{"formula": "LaAuOS", "sg": "P4/nmm, #129", "xc": "evGW@r2SCAN", "calculated smallest direct gap [eV]": 1.400}
{"formula": "NiCuZnAl", "sg": "F-43m", "xc": "HSE06", "lowest optical phonon at the zone centre (negative if imaginary) [cm⁻¹]": 148.7}
{"formula": "La-Ce-Ir-Ga compound LaCeIr₂Ga₆", "sg": "Amm2, #38", "case": "biaxially strained by -1% in the (001) plane", "xc": "MACE-MPA-0 (machine-learned potential)", "volume [Å³/atom]": 19.7}
{"formula": "AlBrI₂", "sg": "Cm, #8", "xc": "RS-DDH", "calculated smallest direct gap [eV]": 4.497}
{"formula": "La-Zn compound La₃Zn₂", "sg": "I4/mmm, #139", "xc": "SOGGA", "volume [Å³/atom]": 26.4}
{"formula": "Cs₂PbZnF₆ (cesium lead zinc fluoride)", "sg": "Fm3̄m, #225", "xc": "DD-r2SCANH", "calculated band gap [eV]": 7.83}
{"formula": "W2Pt3", "sg": "I4/mmm", "case": "on the lattice of Cr2Pt3", "xc": "PBEsol", "remark": "without LO-TO splitting", "highest zone-center phonon [cm-1]": 248}
{"formula": "Rb₂TiCl₄Br₂", "sg": "I4/mmm, #139", "xc": "PBEsol", "elastic Debye temperature [K]": 154.8}
{"formula": "CdNi2AuN", "sg": "P4/mmm", "xc": "PET-OMat-S (machine-learned potential)", "bulk modulus [GPa]": 140}
{"formula": "W-Co compound W₃Co", "sg": "Pm3̄n, #223", "xc": "PBEsol+DMFT", "largest lasting moment of a d shell in the paramagnet [μB]": 0.448, "largest instantaneous moment of a d shell [μB]": 1.545, "mass enhancement of the quasiparticles": 1.306}
{"formula": "Cd₂ZnS₃ (cadmium zinc sulfide)", "sg": "P6₃mc, #186", "xc": "PET-OMat-S (machine-learned potential)", "remark": "without LO-TO splitting", "highest zone-center phonon [cm-1]": 312}
{"formula": "ordered Cs₀.₅Na₀.₅MgSb", "sg": "P3̄m1, #164", "xc": "SevenNet-l3i5 (machine-learned potential)", "remark": "without LO-TO splitting", "highest zone-center phonon [cm-1]": 199}
{"formula": "ordered CdS₀.₂₅Se₀.₇₅", "sg": "Pm, #6", "case": "biaxially strained by -1.6% in the (001) plane", "xc": "HSE06", "calculated band gap [eV]": 1.62}
{"formula": "Ag₂HgSiS₄", "sg": "I4̄2m, #121", "xc": "MS1", "formation energy [eV/atom]": -0.31}
{"formula": "GaAlBP₃", "sg": "C222₁, #20", "xc": "PET-MAD-S 1.6 (machine-learned potential)", "remark": "without LO-TO splitting", "highest zone-center phonon [cm-1]": 649}
{"formula": "scandium orthoniobate (ScNbO₄)", "sg": "C2/m, #12", "case": "biaxially strained by +1.6% in the (001) plane", "experimental value": "unstrained ScNbO4 (monoclinic wolframite-type, P2/c): band gap = 4.8 eV (powder, UV-vis diffuse reflectance)", "xc": "DSH", "calculated band gap [eV]": 6.12}